Compound & Symmetry & Case & Method & Remark & Result & lab value \\
\hline
Hf2SiGeO8 & P2/m & - & SevenNet-0 (machine-learned potential) & without LO-TO splitting & highest phonon wavenumber at q = 0 (without LO–TO splitting) 851 cm-1 & - \\
beta-NaS & P63/mmc, hexagonal & biaxially strained by +2% in the (0001) plane & r²SCAN & - & ε⊥ (normal to the (0001) plane) -0.833 % & - \\
MoTiCN & Pm & - & optB86b-vdW & - & N(E) within ~0.4 eV of EF 0.325 states/eV per atom & - \\
Ge-IV & - & - & GGA-PBE & - & theoretical density 5.480 g/cm^3; mean nearest-neighbour distance 2.480 Å; unit-cell edge length a 7.061 Å; mean bond length between the Ge site and its 4 nearest neighbours 2.526 Å & density = 5846 kg/m³ (δ, cubic, metastable, decompressed from high pressure), a = 6.932 Å \\
scandium aluminum antimonide (ScAlSb2) & R3m, rhombohedral & - & PET-OMat-S (machine-learned potential) & - & volume per atom 33.1 Å³/atom & - \\
tungsten molybdenum selenide (WMoSe4) & P-6m2, hexagonal & biaxially strained by +2% in the (0001) plane & DFT-LDA & - & volume per atom 20.0 Å³/atom & - \\
potassium sodium tungsten oxide (K3NaW2O6) & P-3, trigonal & - & HSE06@PBE & - & calculated electronic band gap 3.25 eV & - \\
beta-quartz GeO2 & P6222, hexagonal & - & RPBE & - & calculated electronic band gap 2.99 eV & GeO2 (amorphous): optical gap = 5.6 eV (absorption edge, fused glass) \\
Al2GaBAs4 & P-42m & +2.4% biaxial strain in the (001) plane, other dimensions held & HSE06@PBE & - & calculated min. direct gap 1.348 eV & - \\
zirconium vanadium nitride (Zr3VN4) & Pm-3m, cubic & biaxially strained by +0.5% in the (001) plane & GGA-PBE & - & net magnetic moment μ 0.00 μB per atom & - \\
C6Si5Sn & P3m1, trigonal & +3% strain along [11-20], no Poisson relaxation & GFN1-xTB (tight binding) & - & electron band mass 0.79 mₑ & - \\
intermetallic TaNbCo6 & P4/mmm, tetragonal & +0.8% strain applied along the [001] axis & MACE-MPA-0 (machine-learned potential) & - & energy difference ΔE with respect to the unstrained lattice 0.541 meV/atom; tension-positive uniaxial stress 1.786 GPa & - \\
scandium aluminum gallium oxide (Sc2AlGaO6) & R3, rhombohedral & biaxially strained by +3.6% in the (0001) plane & r²SCAN & - & calculated electronic band gap 4.30 eV & - \\
magnesium zinc sulfide (MgZn3S4) & Pm, monoclinic & Pm-type order, 33% pairs of dissimilar atoms & GGA-PBEsol & - & theoretical density 3.612 g/cm^3; mean nearest-neighbour distance 2.332 Å; unit-cell edge length a 6.274 Å; cell parameter along the b axis 3.834 Å; length of lattice vector c 13.33 Å; β angle of the conventional unit cell 90.03 ° & - \\
GeO5Sb2 & Imm2, orthorhombic & - & PBE+D3(BJ) & doubtful: the gap is so narrow that the bands may be inverted & electron band mass 0.52 mₑ & - \\
tin oxide (SnO2) & P6422, hexagonal & - & PBEsol+D3 & - & volume per atom 22.4 Å³/atom & SnO2 (P42/mnm): volume = 11.92 Å³/atom (diffraction) \\
magnesium mercury selenide (Mg2Hg3Se5) & Imm2, orthorhombic & - & RPBE & - & electron band mass 0.07 mₑ & - \\
titanium chromium oxide (TiCrO4) & Pmn21, orthorhombic & [010], [001] shear strain component = +2.25% & HSE & - & net magnetic moment μ 0.33 μB per atom & - \\
Ba2HfO4 & I4/mmm & - & HSE & - & calculated electronic band gap 4.97 eV & - \\
SiGe & P3m1 & - & DFT-LDA & - & ΔHf 0.01 eV/atom & - \\
GaSe & - & sheet, on the lattice of GaTe & GGA-PBE & - & mean nearest-neighbour distance 2.545 Å; thickness excluding van der Waals radii 4.561 Å; mean bond length between the Se site and its 3 nearest neighbours 2.595 Å & - \\
hexagonal Ge2Sb2Te5 & P-3m1 & - & DFT-LDA & doubtful: the gap is so narrow that the bands may be crossed or inverted & calculated min. direct gap 0.030 eV & optical gap = 0.5 eV (hexagonal) \\
intermetallic Ag3Cu3Sn2 & Pmm2, orthorhombic & (001)-plane biaxial strain: -1.5%, cell clamped out of plane & DFT-LDA & - & calculated electronic band gap 0.00 eV & - \\
Ge2N4Si & I-42d, tetragonal & biaxially strained by +1% in the (001) plane & GGA-PBE & - & volume per atom 11.2 Å³/atom & - \\